Computed values

formula	space group	system	expt.	method	result
Ba2Mn2O5	Ima2	-	-	PBE+U	lattice parameter along the a axis 16.73 angstrom; b-axis length 5.778 angstrom; lattice parameter c 5.777 angstrom
B19 AuCd	-	-	a = 4.764, b = 3.154, c = 4.864 Å (diffraction, on the paper's own axes); AuCd (trigonal, P31m): density = 14.02 g/cm³ (298 K, X-ray density, X-ray diffraction)	PBEsol	lattice parameter along the a axis 4.761 angstrom; b-axis length 3.064 angstrom; density 14.08 g/cm3; average nearest-neighbor distance 2.902 angstrom; minimum distance from Au to any other atom 2.902 angstrom
NiAs-type TiAs	P6_3/mmc	ε_biax = +1.6% in the (0001) plane	unstrained TiAs (β, NiAs type, P63/mmc): a = 3.64, c = 6.15 Å	r²SCAN	lattice parameter along the a axis 3.729 angstrom; lattice parameter c 5.953 angstrom; density 5.688 g/cm3; average nearest-neighbor distance 2.617 angstrom; shortest Ti–X distance (X in the first shell) 2.617 angstrom; distance from Ti to its farthest first-shell neighbor 2.617 angstrom
WSe2	-	2D sheet	-	PBE	lattice parameter along the a axis 3.322 angstrom; average nearest-neighbor distance 2.550 angstrom; thickness excluding van der Waals radii 3.361 angstrom; shortest Se–X distance (X in the first shell) 2.550 angstrom; distance from Se to its farthest first-shell neighbor 2.550 angstrom
ordered Ge1.5Si1.5N4	Imm2	+0.75% axial strain in the [100] direction	-	PBE	lattice parameter along the a axis 5.725 angstrom; b-axis length 5.708 angstrom; lattice parameter c 8.028 angstrom; density 5.244 g/cm3; average nearest-neighbor distance 1.873 angstrom; shortest N–X distance (X in the first shell) 1.812 angstrom
LiEuP	Pnma	-	-	PBE+U	lattice parameter along the a axis 7.360 angstrom; b-axis length 4.351 angstrom; lattice parameter c 7.917 angstrom
CuTaS3	Pnma	ε_biax = -1% in the (001) plane	CuTaS3 (Pnma): a = 9.49, b = 3.53, c = 11.82 Å (diffraction, on the paper's own axes)	PBEsol	lattice parameter along the a axis 9.296 angstrom; b-axis length 3.439 angstrom; lattice parameter c 11.80 angstrom; density 6.000 g/cm3; average nearest-neighbor distance 2.267 angstrom; shortest Ta–X distance (X in the first shell) 2.300 angstrom
ordered W0.5Mo0.5O3	Pm	ε_biax = +3.6% in the (001) plane	-	rev-vdW-DF2	lattice parameter along the a axis 3.980 angstrom; b-axis length 3.874 angstrom; lattice parameter c 6.970 angstrom; density 5.997 g/cm3; average nearest-neighbor distance 1.796 angstrom; shortest Mo–X distance (X in the first shell) 1.681 angstrom
face-centered cubic Pd	-	+1% axial strain in the [111] direction	unstrained Pd (Fm-3m): density = 12 g/cm³ (near STP); unstrained Pd (fcc, Fm-3m): a = 3.89 Å (298 K)	PBEsol	lattice parameter along the a axis 3.882 angstrom; density 12.09 g/cm3; average nearest-neighbor distance 2.733 angstrom; shortest Pd–X distance (X in the first shell) 2.733 angstrom; distance from Pd to its farthest first-shell neighbor 2.757 angstrom; mean strain normal to the load axis -0.324 %
ordered Ba0.5Sr0.5RuO3	Imm2	ε_biax = -0.5% in the (001) plane	-	PBE	lattice parameter along the a axis 5.634 angstrom; b-axis length 7.957 angstrom; lattice parameter c 5.728 angstrom; density 6.765 g/cm3; average nearest-neighbor distance 2.128 angstrom; shortest Ba–X distance (X in the first shell) 2.652 angstrom
Mg3P2	Pn-3m	-	a = 5.92 Å (diffraction); Mg3P2 (Ia-3): density = 2.055 g/cm³	PBE	lattice parameter along the a axis 6.020 angstrom; density 2.053 g/cm3; average nearest-neighbor distance 2.607 angstrom
WGeSi	Cmmm	+1.2% biaxial strain in the (001) plane	-	PBE	lattice parameter along the a axis 4.710 angstrom; b-axis length 8.172 angstrom; lattice parameter c 4.630 angstrom; density 10.61 g/cm3; average nearest-neighbor distance 2.659 angstrom; shortest Si–X distance (X in the first shell) 2.623 angstrom